DFT results

We ran DFT (LDA) on In$_2$NiAg$_3$Au$_2$ (space group No. 38) and found that its mean density of states in a window of roughly ±0.2 eV centred on E$_F$ is 0.383 states/eV per atom.
We ran DFT (r2SCAN) on In2AlGaS4 (space group C2) (C2 order with 100% unlike pairs) and found that its calculated VBM–CBM gap is 0.86 eV.
We ran hybrid DFT (HSE06) on ordered Hf$_{0.25}$Zr$_{0.25}$Ti$_{0.5}$O$_2$ (space group No. 111) and found that its calculated minimum direct band gap is 4.042 eV and its 50th-percentile optical transition energy is 8.695 eV.
When In$_3$LuC$_3$ (space group No. 194) is calculated with DFT (r2SCAN), the lowest zone-centre optic mode frequency (negative when imaginary) is 41.51 cm^-1.
When Ga$_3$Hf$_5$ (space group No. 123) is calculated with PET-OMat-S (machine-learned potential) (remark: doubtful: it relaxed to a cell whose proportions differ from the given one's by over 8%), the bulk elastic modulus is 111 GPa.
When A15 V3Si (space group Pm-3n) (+1.5% uniaxial strain along [111]) is calculated with MN12-SX, the calculated VBM–CBM gap is 0.00 eV. Experimentally, unstrained V3Si (Pm-3n) has a band gap of 0 eV (a metal, no gap).
We ran MACE-MPA-0 (machine-learned potential) on PdK$_2$O$_2$ (space group No. 36) (remark: without LO-TO splitting) and found that its highest-frequency Γ mode without LO–TO splitting is 412 cm^-1.
When N-diniobium pentoxide (-1.5% biaxial strain in the (100) plane) is calculated with HISS, the calculated minimum direct band gap is 4.378 eV. Experimentally, unstrained Nb2O5 (orthorhombic T-phase, Pbam) has a band gap of 3.42 eV (powder, UV-vis spectroscopy).
When FeCoPtNi (space group P2/m) (+1% biaxial strain in the (100) plane) is calculated with EAM (force field), the total energy per atom referenced to zero strain is 2.409 meV per atom and the ⟨σ$_∥$⟩ (tension positive) is 3.236 GPa.
When FeCo2Pd (space group P4/mmm) is calculated with DFT (PBEsol), the cell volume per atom is 11.8 Å³ per atom.
When zirconium(IV) oxide (space group No. 62) is calculated with DFT (PBEsol), the D$_{calc}$ is 3.253 g/cc, the average distance from each atom to its closest neighbor is 1.992 Å, the a-axis lattice constant is 6.491 Å, the cell parameter along the b axis is 4.006 Å, the length of lattice vector c is 9.677 Å and the average Zr-site bond length (5 nearest neighbors) is 2.036 Å. Experimentally, ZrO2 (phase not stated) has a density of 5.68 g/cm³ (powder, 298 K).
We ran hybrid DFT (HSE06) on CdAgPS$_4$ (space group No. 82) and found that its CBM effective mass is 0.28 m_0.
When ScHf4Tl5 (space group P4/mmm) is calculated with DFT (PBEsol) (remark: doubtful), the mean density of states in a window of roughly ±0.2 eV centred on E$_F$ is 0.751 states/eV per atom.
We ran BEEF-vdW on In3Ga3NSb5 (space group Pmm2) and found that its reflectance R at λ = 589 nm is 71.00 %, its optical constant n at 589 nm is 2.408, its k (589 nm) is 4.647 and its k (193 nm) is 2.136.
When MnCrW$_2$ (space group No. 225) (on the lattice of V2CrMn) is calculated with SOGGA11, the mean density of states in a window of roughly ±0.2 eV centred on E$_F$ is 0.828 states/eV per atom, the Fermi velocity averaged over the Fermi surface is 3.357 10⁵ m/s, the VRH shear modulus G is 137.0 GPa, the isotropic Young's modulus in the Voigt–Reuss–Hill (VRH) scheme is 365.4 GPa, the elastic modulus C$_{11}$ is 554.0 GPa and the elastic modulus C$_{12}$ is 270.4 GPa.
When Cu$_5$Pd$_4$ (space group No. 71) is calculated with MACE-MPA-0 (machine-learned potential) (remark: without LO-TO splitting), the highest-frequency Γ mode without LO–TO splitting is 221 cm^-1.
We ran r2SCAN+D3(BJ) on P$_4$SO$_6$ (space group No. 14) and found that its shortest P nearest-neighbour distance is 1.596 Å and its longest P bond length in the first coordination shell is 1.682 Å.
We ran DFT (PBEsol) on BePb3S4 (space group P-43m) and found that its mean density of states in a window of roughly ±0.2 eV centred on E$_F$ is 0.093 states/eV per atom.
When Ir$_3$RuO$_8$ (space group No. 71) is calculated with DFT (r2SCAN), the a-axis lattice constant is 6.324 Å, the cell parameter along the b axis is 6.364 Å, the length of lattice vector c is 6.367 Å, the D$_{calc}$ is 10.44 g/cc, the average distance from each atom to its closest neighbor is 1.961 Å and the shortest Ir nearest-neighbour distance is 1.961 Å.
We ran MACE-MPA-0 (machine-learned potential) on SnCuMn$_2$S$_4$ (space group No. 121) and found that its bulk elastic modulus is 48 GPa.
We ran DFT (PBEsol) on ordered ScZr$_{0.5}$Ti$_{0.5}$Co$_2$ (space group No. 123) and found that its formation energy per atom is -0.35 eV per atom.
When Pb$_3$Mg$_2$Se$_4$Te (space group No. 44) is calculated with DFT (LDA), the hole effective mass (harmonic mean over directions) is 0.971 m_0.
We ran DFT (r2SCAN) on cubic titanium disulphide (-0.8% uniaxial strain along [001]) and found that its D$_{calc}$ is 3.162 g/cc, its average distance from each atom to its closest neighbor is 2.422 Å, its shortest S nearest-neighbour distance is 2.422 Å, its longest S bond length in the first coordination shell is 2.429 Å and its mean lateral strain ε$_{lat}$ is 0.247 %. As measured, unstrained TiS2 (C6, P-3m1) has a density of 3.27 g/cm³.
When Al$_3$Cr (space group No. 139) (-2% uniaxial strain along [001]) is calculated with hybrid DFT (HSE06) (remark: not the ground state), the calculated VBM–CBM gap is 0.00 eV.
When KCN$_5$O$_2$ (space group No. 9) (-1% biaxial strain in the (001) plane) is calculated with hybrid DFT (HSE06), the cell volume per atom is 14.5 Å³ per atom.
We ran DFT (LDA) on Ti6MoFe (space group I4/mmm) (remark: doubtful: it includes the strain energy of another functional's geometry) and found that its formation energy per atom is -0.10 eV per atom.
We ran DFT (PBEsol) on Y2CoPd3 (space group R-3m) and found that its mean density of states in a window of roughly ±0.2 eV centred on E$_F$ is 0.851 states/eV per atom, its spin polarization near E$_F$ is -43.77 %, its VRH shear modulus G is 50.23 GPa, its isotropic Young's modulus in the Voigt–Reuss–Hill (VRH) scheme is 133.8 GPa, its elastic modulus C$_{11}$ is 208.7 GPa and its elastic modulus C$_{12}$ is 96.85 GPa.
When manganese(II) antimonate (space group No. 162) is calculated with HSEsol, the total magnetic moment per atom is 0.56 Bohr magnetons per atom. In the lab, it shows a saturation moment per atom of 0.5444 μB (powder, in a saturating field, 2.4 K, pulsed-field magnetisation up to 25 T).
When CdTeMoO$_6$ (space group No. 113) (+2% uniaxial strain along [110]) is calculated with r2SCAN+rVV10, the mean lateral strain ε$_{lat}$ is -0.578 %.
We ran MACE-MPA-0 (machine-learned potential) on cubic Laves phase Os$_2$La and found that its cell volume per atom is 19.4 Å³ per atom. When it is measured, the volume is 19.29 Å³/atom (diffraction).
We ran r2SCAN+D3(BJ) on SnSSe (space group No. 6) and found that its formation energy per atom is -0.50 eV per atom.
We ran DFT (PBEsol) on SnCdAu$_2$S$_4$ (space group No. 31) and found that its calculated VBM–CBM gap is 0.58 eV.